V24AlBi7O72 [C2, #5] was studied in HSE, where its theoretical Eg^dir equals 3.71 eV and its theoretical Eg^SOC equals 3.53 eV.
Within HSE, TaRbO3 [Pm-3m, #221] is found to have a theoretical Eg^dir of 3.93 eV.
Within r²SCAN+rVV10, BeSiSb2 [I-42d] is found to have a theoretical Eg^dir of 0.98 eV and a theoretical Eg^SOC of 0.40 eV.
WSn4Cd3Ag8Se12S4 [Cm, #8] was studied in HSE, where its theoretical Eg^dir equals 0.37 eV.
CdHg2S3 [Cmc21, #36] was studied in HSE, where its theoretical Eg^dir equals 1.03 eV and its theoretical Eg^SOC equals 1.02 eV.
CuGa5Se8 [C2] was studied in r²SCAN+rVV10, where its theoretical Eg^dir equals 0.71 eV.
MgGdCsTe3 [Cmcm, #63] was studied in HSE, where its theoretical Eg^dir equals 2.57 eV and its theoretical Eg^SOC equals 2.10 eV.
Within HSE, MgBi2O5 [Pbca, #61] is found to have a theoretical Eg^dir of 1.87 eV.
GaZn2AgS4 [I-42m, #121] was studied in HSE06+D3, where its theoretical Eg^dir equals 2.82 eV, its theoretical Eg^SOC equals 2.81 eV, its mass per unit volume equals 4.53 g/cm^3 and its energy relative to the most stable decomposition products equals 8 meV/atom.
Within HSE, Mg2Si2AsP3 [C2] is found to have a theoretical Eg^dir of 1.93 eV, a theoretical Eg^SOC of 1.91 eV, a mass per unit volume of 2.64 g/cm^3 and an energy relative to the most stable decomposition products of 3 meV/atom.
Within HSE, HfGe2F8 [C2/m, #12] is found to have a theoretical Eg^dir of 6.21 eV.
layered perovskite Nb2Sr2O7 [Cmc21, #36] was studied in r²SCAN, where its theoretical Eg^dir equals 3.39 eV. Experiment gives it an optical gap of 3.87 eV (at an unstated temperature, by diffuse reflectance, on a powder).
GaIn3N4 [Cm, #8] was studied in HSE, where its theoretical Eg^dir equals 1.01 eV and its theoretical Eg^SOC equals 1.01 eV.
Within r²SCAN+rVV10, MoTeSe [P-3m1, #164] is found to have a theoretical Eg^dir of 1.30 eV.
Within HSE, MgFeGaO4 [Imma] is found to have a theoretical Eg^dir of 3.46 eV, a mass per unit volume of 4.92 g/cm^3 and an energy relative to the most stable decomposition products of 16 meV/atom.
Within r²SCAN, HfTl2Te3 [P21/m, #11] is found to have a theoretical Eg^dir of 0.40 eV.